{"formula": "tetragonal CoScCrO4 (001)", "sg": "P4_122, no. 91", "xc": "r²SCAN", "remark": "may be polar", "surface formation energy [J m-2]": 1.44}
{"formula": "triclinic Bi12PdTa2WO28", "sg": "P1, no. 1", "xc": "HSE", "formation energy per atom [eV atom⁻¹]": -1.45}
{"formula": "monoclinic Co5Ni2 (112)", "sg": "C2/m, no. 12", "xc": "r²SCAN", "surface formation energy [J m-2]": 2.28}
{"formula": "orthorhombic LaBN2", "sg": "Pnma, no. 62", "xc": "r²SCAN", "crystal density [g/cm^3]": 5.85, "cohesive energy [eV atom⁻¹]": 6.36}
{"formula": "cubic Sr3Al2Ge3O12", "sg": "Ia-3d, no. 230", "xc": "HSE", "computed bandgap [eV]": 5.30}
{"formula": "rhombohedral NiMo13S26 (0001)", "sg": "R3, no. 146", "case": "no spin", "xc": "r²SCAN+rVV10", "surface formation energy [J m-2]": 0.28}
{"formula": "SnNb6O16", "sg": "C2/c", "xc": "r²SCAN", "magnetic moment [μB per atom]": 0.00}
{"formula": "orthorhombic RbNaSn2O2F6", "sg": "Pnma, no. 62", "xc": "HSE", "volume per atom [Å^3/atom]": 15.7}
{"formula": "orthorhombic ScInO3", "sg": "Ibca, no. 73", "xc": "r²SCAN", "crystal density [g/cm^3]": 5.50, "formation energy ΔEcp relative to the most competing phases [meV/atom]": 35, "cohesive energy [eV atom⁻¹]": 5.81}
{"formula": "rhombohedral YIn2O2", "sg": "R-3m, no. 166", "xc": "r²SCAN", "computed bandgap [eV]": 0.00}
{"formula": "orthorhombic Ga2S3", "sg": "Imm2, no. 44", "xc": "DD-RSH-CAM with spin-orbit coupling", "computed bandgap [eV]": 3.14, "measured": "Ga2S3 (monoclinic, Cc): band gap 3.05 eV (single crystal, 300 K, thermoreflectance)"}
{"formula": "double perovskite LiSr2ReO6", "sg": "I4/m, no. 87", "xc": "r²SCAN", "magnetic moment [μB per atom]": 0.00}
{"formula": "monoclinic Ti2Nb11B11O48", "sg": "C2, no. 5", "xc": "r²SCANh", "computed band gap with SOC [eV]": 3.97, "crystal density [g/cm^3]": 5.16, "formation energy ΔEcp relative to the most competing phases [meV/atom]": 50}
{"formula": "orthorhombic MgNi2O3(O2)", "sg": "Cmcm, no. 63", "case": "(010) face", "xc": "r²SCAN", "H2O adsorption energy using the regularized-restored SCAN (r²SCAN) functional [eV]": -0.90, "NH3 adsorption energy using the regularized-restored SCAN (r²SCAN) functional [eV]": -1.04, "H2O adsorption energy minus NH3 adsorption energy with the r2SCAN meta-GGA functional [eV]": 0.14}
{"formula": "BaAl2O4", "sg": "P6322", "xc": "HSE", "computed smallest direct gap [eV]": 5.77, "computed band gap with SOC [eV]": 5.61, "measured": "BaAl2O4 (P63): band gap 5.8 eV (approximate), optical gap 6.5 eV (roughly, at 10 K, by ultraviolet excitation spectroscopy, on a powder)"}
{"formula": "tetragonal CaIr2Si2", "sg": "I4/mmm, no. 139", "xc": "r²SCAN", "bulk modulus B0 [GPa]": 152}
{"formula": "tetragonal Cs2TeF4", "sg": "P4/mmm, no. 123", "xc": "r²SCAN+rVV10", "volume per atom [Å^3/atom]": 25.7}
{"formula": "orthorhombic Sc3Ta2Pb2B8", "sg": "Pmmm, no. 47", "xc": "r²SCAN", "magnetic moment [μB per atom]": 0.00}
{"formula": "rhombohedral Pb2O3 (0001)", "sg": "R-3, no. 148", "case": "slab: large", "xc": "the study of adsorption in HSE06 (starting from r²SCAN's structures)", "energy of adsorption of OH from the Heyd–Scuseria–Ernzerhof (HSE06) functional [eV]": 2.30}
{"formula": "orthorhombic Zn3Se2S (132)", "sg": "Imm2, no. 44", "xc": "r²SCAN+rVV10", "surface formation energy [J m-2]": 0.59}
{"formula": "NaCl-type ThSb", "xc": "r²SCAN+rVV10", "formation energy per atom [eV atom⁻¹]": -1.09}
{"formula": "Rh5Bi8", "sg": "P-1", "case": "(100) surface", "xc": "r²SCAN+rVV10", "WF [eV]": 4.04}
{"formula": "monoclinic Hf2Ti2N3", "sg": "C2/m, no. 12", "case": "interstitial He atom (He_i)", "xc": "r²SCAN", "total magnetic moment of the cell with one extra He atom relative to the pristine cell [μB]": 0.00}
{"formula": "triclinic Rb4Ba4TiNb2WO15(O2)", "sg": "P1, no. 1", "xc": "r²SCAN", "modulus of rigidity [GPa]": 24, "elastic modulus [GPa]": 62}